Compound  Space group  System  Method  Remark  Result  expt.
LaSc3InN5  Imm2  -  DD-r²SCANH+SOC  -  calculated smallest direct gap 1.085 eV  -
HfZr2PtS8  C2/m  -  SevenNet-0 (machine-learned potential)  -  volume 22.6 Å³/atom  -
V3P  Pm-3n  -  MS1  doubtful: the average over energy may be far from the value at the Fermi level itself, and can even change the other way  density of states within about 0.2 eV of the Fermi level 0.579 states/eV per atom  -
Li2CaThTe4  P2/m  -  CAM-B3LYP  -  calculated band gap 4.33 eV  -
Ba4SbAs3O14  C2/m  -  DFT-PBEsol  -  mean electron effective mass 0.31 m_e  -
LaAlCO  R-3m  -  DFT-PBEsol  -  lowest optical phonon at the zone centre (negative if imaginary) 83.73 cm⁻¹  -
tetragonal Cu2CdGeSe4  -  (001) plane strained biaxially by -1.2%  DFT-HSE06  -  volume 23.2 Å³/atom  -
α-BeO  -  (10-10) plane strained biaxially by -2%  DFT-PBEsol  -  lowest optical phonon at the zone centre (negative if imaginary) 322.6 cm⁻¹; mean lattice thermal conductivity at 300 K 413.8 W/(m K); lattice thermal conductivity across the c axis at 300 K 407.9 W/(m K); lattice thermal conductivity along the c axis at 300 K 425.6 W/(m K); mean lattice thermal conductivity at 300 K with a single isotope of each element 421.9 W/(m K)  unstrained BeO (P63mc): thermal conductivity 220 W/(m K), thermal conductivity 250 W/(m K) (substrate); unstrained BeO (bromellite, P63mc): thermal conductivity 370 W/(m K) (in the basal plane)
ordered In0.4Al0.6As0.6P0.4  Imm2  -  DFT-PBEsol  -  volume 23.8 Å³/atom  -
RuPdO2  R-3m  -  PET-OMAD-S (machine-learned potential)  -  lowest optical phonon at the zone centre (negative if imaginary) 122.9 cm⁻¹  -
Hf2NbIrO8  Cmm2  -  DFT-r2SCAN  -  volume 11.9 Å³/atom  -
ordered In0.2Ga0.6Al0.2N  R3m  -  PET-OMAD-S (machine-learned potential)  -  shear modulus (Hill average) 86.84 GPa; Young's modulus (Hill average) 222.4 GPa; elastic constant C11 302.0 GPa; elastic constant C12 107.4 GPa; elastic constant C13 85.44 GPa; elastic constant C33 360.0 GPa  -
BaCd2Sb2  Fmmm  -  optB88-vdW  -  density of states within about 0.4 eV of the Fermi level 0.119 states/eV per atom; highest zone-centre vibration of the computed cell 153.1 cm⁻¹  -
Ag3Pt5  Amm2  -  DFT-HSE06  -  density of states within about 0.4 eV of the Fermi level 0.481 states/eV per atom  -
Al2B3N5  R3m  at 5 GPa  DFT-r2SCAN  -  volume 7.6 Å³/atom  -
RuRhZnSn  F-43m  -  DFT-HSE06  -  density of states within about 0.2 eV of the Fermi level 0.228 states/eV per atom; mean Fermi velocity 9.864 10⁵ m/s; Poisson's ratio (Hill average) 0.285; longitudinal speed of sound in a polycrystal 5.565 km/s; transverse speed of sound in a polycrystal 3.052 km/s; elastic Debye temperature 412.7 K  -
Rb2NaIrCl6  Fm-3m  -  DFT-PBEsol  -  mean electron effective mass 0.62 m_e  -
LaPtSn  P-6m2  (11-20) plane strained biaxially by -2.4%  r²SCAN+rVV10  doubtful  energy relative to the unstrained cell 9.072 meV/atom  -
Mo2N  P-31m  on the lattice of V2N  DFT-r2SCAN  -  calculated band gap 0.00 eV  unstrained Mo2N (phase not stated): band gap 0 eV (a metal, no gap)
YAl3N4  I-42m  in the unit cell of YGa3N4  DFT-PBEsol  -  static dielectric constant 11.5  -
MgIn5O8  F-43m  -  MACE-MPA-0 (machine-learned potential)  -  formation energy -1.81 eV/atom  -
L21 VRu2Si  -  pressure: 7.5 GPa  DFT (LDA)  not the ground state  volume 12.1 Å³/atom  -
L21 Co2MnGa  -  -  DFT-r2SCAN  without LO-TO splitting  highest zone-center phonon frequency 277 cm-1  Co2MnGa (Fm-3m): highest zone-centre phonon 260 cm⁻¹ (film, room-temperature infrared reflectance and transmittance)
Mg4BeSe2Te3  Imm2  -  MACE-MPA-0 (machine-learned potential)  -  shear modulus (Hill average) 18.21 GPa; Young's modulus (Hill average) 48.56 GPa; Poisson's ratio (Hill average) 0.334; longitudinal speed of sound in a polycrystal 4.425 km/s; transverse speed of sound in a polycrystal 2.212 km/s; elastic Debye temperature 240.8 K  -